Calculated properties

AgCrF<sub>2</sub>O (space group I4/mcm) by r2SCAN+rVV10 => maximum local magnetic moment 2.30 μB, magnetisation μ<sub>0M</sub> 0.00 T, energy gain of the FM state over the most stable alternative spin configuration -108 meV per magnetic atom
Ca<sub>2</sub>MgMoO<sub>6</sub> (space group R3) by r2SCANh => calculated lowest direct bandgap 4.12 eV, density ρ 3.99 g/cm^3, energy relative to the most stable decomposition products 80 meV per atom
GaPd<sub>3</sub> (space group P6<sub>3</sub>/mmc) by PBE => magnetic moment 0.0 μB/atom
NiMnF4 (space group Cmmm) by PBE => density ρ 4.23 g/cm^3, energy relative to the most stable decomposition products 32 meV per atom, atomisation energy per atom 4.24 eV/atom
alpha-dipotassium ditelluride by r2SCAN+rVV10 => E<sub>form</sub> -1.0 eV/atom
O<sub>4</sub>Pb<sub>2</sub>Tc (space group P4<sub>2</sub>/mbc) by r²SCAN => density ρ 8.16 g/cm^3, atomisation energy per atom 4.77 eV/atom
Cu<sub>3</sub>K<sub>3</sub>P<sub>2</sub> (space group R-3m) by HSEsol => E<sub>form</sub> -0.4 eV/atom
rutile GeO2 (space group P42/mnm), no spin by r²SCAN => E<sub>form</sub> -1.8 eV/atom; vs lab value: GeO2 (P42/mnm): formation enthalpy = -580.1 kJ/mol, or -2.004 eV/atom (298.15 K)
lead diiodide (space group Cmce) by PBE => density ρ 5.05 g/cm^3, energy relative to the most stable decomposition products -674 meV per atom, atomisation energy per atom 2.53 eV/atom; vs lab value: PbI2 (P-3m1): density = 6.2 g/cm³ (300 K), cohesive energy = 1.97 eV per atom
LaRhSi (space group P2<sub>1</sub>3) by r²SCAN => E<sub>form</sub> -1.1 eV/atom
F<sub>6</sub>Li<sub>3</sub>Lu (space group P-31c) by r²SCAN => volume per atom 11 Å³/atom
LaN<sub>5</sub>SiTh<sub>2</sub> (space group I4/mcm) by G₀W₀@r2SCAN, before the exciton => one-shot GW bandgap before subtracting the exciton binding energy 2.69 eV